{"compound": "rhombohedral ordered GaTe0.5Se0.5", "space_group": "R3m", "system": "under biaxial strain of -3.6% in the (0001) plane", "method": "r2SCAN+D3(BJ)", "lowest q = 0 optical phonon frequency ν_opt (minus sign if imaginary) [1/cm]": 55.90}
{"compound": "tetragonal YSc4N5", "space_group": "I4/m", "method": "PET-OMAD-S (machine-learned potential)", "formation energy from the elements [eV per atom]": -2.02}
{"compound": "zinc-blende InP", "space_group": "F-43m", "method": "HSE06@PBE", "calculated lowest direct band-gap energy E_dir [eV]": 1.104, "observed": "band gap = 1.35 eV (cubic (-43m))"}
{"compound": "tetragonal ordered BaHg0.5Mg0.5O2", "space_group": "P4/mmm", "method": "optB88-vdW", "directional harmonic mean hole mass ⟨1/m_h*⟩⁻¹ [m₀]": 1.716}
{"compound": "cubic perovskite PbSnO3", "space_group": "Pm-3m", "system": "+2% uniaxial strain along [001]", "method": "GW (G₀W₀@PBE)", "calculated band gap E_g [eV]": 2.57, "observed": "unstrained PbSnO3 (Fd-3m): band gap = 2.8 eV (powder, UV-vis diffuse reflectance)"}
{"compound": "trigonal ordered Hg0.5Zn0.5S", "space_group": "P3m1", "method": "r²SCAN", "average volume per atom [A^3/atom]": 22.7}
{"compound": "TiSi3C4", "space_group": "P-4m2", "system": "+2.4% uniaxial strain along [001]", "method": "LDA", "calculated lowest direct band-gap energy E_dir [eV]": 1.327}
{"compound": "InGaO3 II", "method": "PW91", "remark": "without LO-TO splitting", "highest optical phonon frequency at Γ [1/cm]": 633}
{"compound": "CsAlSiO4", "space_group": "Pnc2", "method": "HSE06", "remark": "doubtful: it includes the strain energy of another functional's geometry", "energy relative to the Pna21 ordering [meV atom⁻¹]": 98.32}
{"compound": "orthorhombic TiZr2O6", "space_group": "Immm", "method": "PBE", "cell parameter a [Å]": 3.577, "unit-cell parameter b [Å]": 5.028, "unit-cell edge length c [Å]": 10.60, "volumetric mass density [g/cm^3]": 5.685, "⟨d_NN⟩ [Å]": 2.137, "minimum first-shell coordination distance d_min of Zr [Å]": 2.180}
{"compound": "orthorhombic ZrMoTi2O8", "space_group": "C222", "method": "LAK", "remark": "doubtful: it includes the strain energy of another functional's geometry", "formation energy from the elements [eV per atom]": -3.12}
{"compound": "monoclinic Sc5Al2N7", "space_group": "C2/m", "system": "(001) in-plane biaxial strain of -1.5%, no out-of-plane cell relaxation", "method": "WC", "calculated lowest direct band-gap energy E_dir [eV]": 1.166}
{"compound": "TiZrO4", "space_group": "P-4m2", "method": "r²SCAN", "remark": "doubtful: it includes the strain energy of another functional's geometry", "formation energy from the elements [eV per atom]": -3.44, "observed": "TiZrO4 (Pbcn): formation enthalpy = -2024.1 kJ/mol (298 K)"}
{"compound": "CsCl-type ruthenium monosilicide", "system": "pressurized to 6 GPa", "method": "r²SCAN", "remark": "without LO-TO splitting", "highest optical phonon frequency at Γ [1/cm]": 255}
{"compound": "ordered ZrS0.25Se1.75", "system": "two-dimensional (2D) nanosheet, strained +3% along both in-plane axes", "method": "GFN1-xTB (tight binding)", "calculated band gap E_g [eV]": 0.70}
{"compound": "rhombohedral ordered InGa0.5Al0.5O3", "space_group": "R3", "method": "PBEsol", "remark": "without LO-TO splitting", "highest optical phonon frequency at Γ [1/cm]": 650}
{"compound": "orthorhombic ordered ZrTa0.5Nb0.5N2", "space_group": "Pmm2", "system": "under biaxial strain of +2% in the (001) plane", "method": "LDA", "D(E) averaged from about 0.2 eV below to about 0.2 eV above E_F [states/eV per atom]": 0.336}
{"compound": "LiBiBr4", "system": "two-dimensional (2D) nanosheet, strained -0.5% along both in-plane axes", "method": "PBEsol", "calculated band gap E_g [eV]": 2.47}
{"compound": "cubic HgSe2", "space_group": "Pa-3", "method": "PET-MAD-S 1.6 (machine-learned potential)", "formation energy from the elements [eV per atom]": -0.10}
{"compound": "thallium(I) iodide", "system": "two-dimensional (2D) nanosheet, strained +0.5% along both in-plane axes", "method": "WC", "directional harmonic mean hole mass ⟨1/m_h*⟩⁻¹ [m₀]": 0.349}
{"compound": "orthorhombic ordered Mg0.25Cd0.25Zn0.5O", "space_group": "Amm2", "system": "+2.25% shear deformation between [001] and [010]", "method": "PBE0@PBE", "calculated band gap E_g [eV]": 3.05}
{"compound": "ordered AlSe0.5S0.5", "system": "two-dimensional (2D) nanosheet, strained +1.5% along both in-plane axes", "method": "HSE06", "ionization energy [eV]": 6.55}
{"compound": "orthorhombic La2ScTi", "space_group": "Pmm2", "method": "PBEsol", "formation energy from the elements [eV per atom]": 0.32}
{"compound": "orthorhombic RuMo3Si8", "space_group": "Cmmm", "method": "PET-OMat-S (machine-learned potential)", "average volume per atom [A^3/atom]": 15.3}
{"compound": "trigonal ordered Sn0.625Si0.375", "space_group": "P3m1", "method": "RPBE", "remark": "doubtful: it includes the strain energy of another functional's geometry", "formation energy from the elements [eV per atom]": 0.21}
{"compound": "stishovite (silicon dioxide)", "space_group": "P42/mnm", "method": "r²SCAN", "calculated lowest direct band-gap energy E_dir [eV]": 6.482, "observed": "optical gap = 8.75 eV (single crystal, 290 K, optical absorption threshold)"}
{"compound": "monoclinic ordered SnGe0.5Si1.5N4", "space_group": "Pm", "method": "PBE", "minimum first-shell coordination distance d_min of N [Å]": 1.731, "largest N–ligand distance in the first coordination shell [Å]": 2.058}
{"compound": "LiLaSb2O7", "space_group": "I-4m2", "method": "MACE-MPA-0 (machine-learned potential)", "average volume per atom [A^3/atom]": 14.4}
{"compound": "orthorhombic Mg3FeSi2O8", "space_group": "Pmc21", "method": "PBE+U", "net magnetic moment μ [Bohr magnetons per atom]": 0.29}
{"compound": "trigonal MgCd2Te3", "space_group": "P3m1", "system": "under biaxial strain of +2% in the (0001) plane", "method": "PBEsol", "lowest q = 0 optical phonon frequency ν_opt (minus sign if imaginary) [1/cm]": 24.22}
{"compound": "monoclinic magnesium metatitanate", "space_group": "Cm", "method": "r²SCAN", "average volume per atom [A^3/atom]": 9.8, "observed": "MgTiO3 (R-3): volume = 10.26 Å³/atom (diffraction)"}
{"compound": "wolframite-type magnesium tungsten oxide", "system": "under biaxial strain of -0.8% in the (100) plane", "method": "PBEsol", "average volume per atom [A^3/atom]": 10.9, "observed": "unstrained MgWO4 (P2/c): volume = 10.98 Å³/atom (diffraction)"}